Simulation summary

When the (010) surface of UFeSi (Pnma) (3.8 Å film) is calculated with DFT (LDA), the work function is 4.46 eV.

When a neutral fluorine vacancy (V_{F}) (5-fold site) in cesium zinc fluoride Cs2ZnF5 (No. 123) (32-atom supercell) is calculated with DFT-PBEsol, the density of states within about 0.4 eV of the Fermi level is 0.536 states/eV per atom.

When the (110) surface of Sc2CrF8 (C2/m) (10.2 Å film) is calculated with N12, the ionization potential is 5.51 eV.

When a neutral germanium vacancy (V_{Ge}) (next to 3 C and 1 Si) in GeSi3C (No. 8) (40-atom cell, μ_i = μ_i(pure element)) is calculated with DFT-PBEsol, the formation energy is 3.23 eV.

When In6Al3GaP2As8 (C2) is calculated with DFT-r2SCAN, the hole mass (harmonic mean over directions) is 0.153 m_e and the energy of mixing from In3Al2PAs4 and In3Ga2PAs4 in the Imm2 structure is -1.152 meV/atom.

When the (11-20) surface of SrCaNF (R3m) (9.0 Å film) is calculated with r2SCAN-L (remark: doubtful: it includes the strain energy of another functional's geometry), the surface energy is 1.09 J/m2.

We ran HSE03 on a platinum-for-copper substitution (Pt_{Cu}) in CuPS3 (No. 136) (12.5% Pt-doped) (remark: doubtful: the run may have ended in a false, metastable or unconverged electronic or spin state) and found that its calculated widest gap near the Fermi level is 1.230 eV and its calculated gap between filled and empty levels is 0.000 eV. Experiment gives undoped CuPS3 (P42/mnm) a band gap of 2.2 eV (298 K, UV-vis diffuse reflectance).

We ran DFT-r2SCAN on a boron-for-silicon substitution (B_{Si}) (site 3 of 4) in SiO2 (No. 14) (1-in-16 replacement) and found that its substitution energy is 4.70 eV.

We ran DFT-HSE06 on a (001) slab of HfCoAl2 intermetallic (No. 63) (slab thickness = 16.5 Å) and found that its calculated band gap is 0.00 eV.

When La6SbBi5 (C2/m) is calculated with PET-OMat-S (machine-learned potential), the formation energy is -1.07 eV/atom.

We ran GAM on a cadmium-for-germanium substitution (Cd_{Ge}) (site 2 of 3) in iridium germanide IrGe4 (No. 152) (1-in-24 replacement) (remark: doubtful: it includes the strain energy of another functional's geometry) and found that its substitution energy is 1.04 eV.

When a (100) slab of tantalum ruthenium oxide TaRuO4 (No. 109) (slab thickness = 10.2 Å) is calculated with DFT-PBEsol, the magnetic moment is 0.05 μB/atom.

When BaMgAg (P4/nmm) is calculated with DFT-r2SCAN, the density of states within about 0.2 eV of the Fermi level is 0.873 states/eV per atom.

When In4Ga2B2As7N (No. 1) (closely spaced impurity pair) is calculated with DFT-HSE06, the calculated gap between filled and empty levels is 0.047 eV.

When a (10-10) slab of barium zirconium oxide BaZrO3 (No. 167) (slab thickness = 3.4 Å) is calculated with DFT-HSE06, the ionization potential is 6.45 eV.

When a (001) slab of Pd2AsSe (No. 14) (slab thickness = 5.7 Å) is calculated with MACE-MPA-0 (machine-learned potential), the surface energy is 0.61 J/m2.